At the r2SCAN level, HfZr2Ti3N6 [Cm] (-1.5% biaxial strain in the (001) plane) shows a lattice parameter a of 15.91 Å, a b-axis length of 3.079 Å, a unit-cell parameter c of 5.472 Å, a density ρ of 7.735 g/cm^3, an average nearest-neighbour interatomic distance of 2.152 Å and a shortest N nearest-neighbour distance of 2.098 Å.
At the r2SCAN level, Mg2GeSnO6 [Cc] (+0.5% biaxial strain in the (100) plane) shows a lattice parameter a of 10.90 Å, a b-axis length of 9.151 Å, a unit-cell parameter c of 5.578 Å, a density ρ of 4.365 g/cm^3, an average nearest-neighbour interatomic distance of 1.869 Å and a shortest Ge nearest-neighbour distance of 1.741 Å.
At the MS2 level, SnSiO4 [Cmmm] shows a theoretical smallest valence-to-conduction band gap at the same k-point of 2.676 eV.
According to PBE0@PBE, Sb2S3 [C2/m] ((001) biaxial strain, ε = -3%) has a theoretical band gap of 1.77 eV. Measurements on unstrained Sb2S3 (orthorhombic, Pnma) find a band gap of 1.7 eV (300 K).
At the LDA level, Co3GeSnS2 [R-3m] (spin polarisation off) shows a density of electronic states g(E) within roughly 0.4 eV on either side of the Fermi level of 0.581 states/eV per atom.
According to revTPSS, Nb2AsP [Imm2] ((001) biaxial strain, ε = -1.5%) has a density of electronic states g(E) within roughly 0.2 eV on either side of the Fermi level of 0.171 states/eV per atom.
According to PBEsol, InScZnO4 [R3m] (ε_[11-20] = +2%, uniaxial) has an effective mass of electrons of 0.26 m_e.
According to PBEsol, zinc-blende HfC [F-43m] (+2.4% uniaxial strain along [111]) has an energy difference ΔE with respect to the unstrained lattice of 4.383 meV/atom and a tension-positive uniaxial stress of 3.993 GPa.
According to r²SCAN+D3(BJ), YCl [R-3m] has a lattice parameter a of 3.734 Å, a unit-cell parameter c of 27.79 Å, a density ρ of 3.692 g/cm^3 and an average nearest-neighbour interatomic distance of 2.761 Å.
At the PBEsol level, Sc4RuZnGa2 [R-3m] (ε_[0001] = -2.25%, uniaxial) shows a lattice parameter a of 4.644 Å, a unit-cell parameter c of 22.09 Å, a density ρ of 5.865 g/cm^3, an average nearest-neighbour interatomic distance of 2.734 Å, a shortest Sc nearest-neighbour distance of 2.693 Å and a longest Sc–X distance (X = first-shell neighbor) of 3.235 Å.
According to PBE0, wurtzite ZnSe [P63mc] has a theoretical band gap of 2.97 eV. Experimentally, it has a band gap of 2.87 eV (at 15 K, by transmission spectroscopy, on a single crystal).
According to r2SCAN, RhCu [R-3m] (remark: doubtful: it includes the strain energy of another functional's geometry) has an energy relative to the Pmma phase of -27.57 meV/atom.
According to PET-OMAD-S (machine-learned potential), AgInPBr [P2/m] (at 3 GPa) has an atomic volume of 20.7 Å3/atom.
According to r2SCAN, HgZnTe2 [P63mc] has a G_Hill of 17.99 GPa, a Hill-averaged Young's modulus of 47.48 GPa, an elastic stiffness coefficient c11 of 67.42 GPa, an elastic stiffness coefficient c12 of 33.41 GPa and an elastic stiffness coefficient c13 of 27.87 GPa.
At the vdW-DF-cx level, Heusler LuCu2In shows a lowest zone-center optical phonon frequency (negative if imaginary) of 123.0 cm⁻¹.
According to PBEsol, Sr2TiNbO6 [P4/mmm] ((001) biaxial strain, ε = -3%) has a density of electronic states g(E) within roughly 0.2 eV on either side of the Fermi level of 0.190 states/eV per atom.
According to PBE, a freestanding sheet of Bi2Se3 (ε_biax = +3% in plane) has a theoretical band gap of 0.60 eV.
At the r²SCAN0 level, Cs4InVP4 [I222] (shear strain of +4.5% between the [010] and [100] directions) (remark: doubtful: the step to a band edge, which was taken from another method's bands, may not hold here) shows a theoretical band gap of 2.21 eV.
According to PET-OMat-S (machine-learned potential), Ag3CuNi2Sn2 [Amm2] has an atomic volume of 16.4 Å3/atom.
At the PBEsol level, TiSi2C3 [P3m1] (at 15 GPa) shows a volume change of -7.160 %.
At the PET-OMAD-S (machine-learned potential) level, Ga3AlAs2Sb2 [Pmm2] shows a formation energy of -0.21 eV atom⁻¹.
At the PBE+U level, RbCr3F10 [Pmma] shows a formation energy of -2.95 eV atom⁻¹.
According to r²SCAN+D3(BJ)-ATM, CaO ((001) biaxial strain, ε = +1%) has a lowest zone-center optical phonon frequency (negative if imaginary) of 265.9 cm⁻¹ and a mean electronic dielectric constant ε∞ of 3.519. As measured, unstrained CaO (Fm-3m) has an electronic permittivity of 3.28 (square of refractive index).
According to PBEsol, Hg7S4Se3 [R3m] has an atomic volume of 27.0 Å3/atom.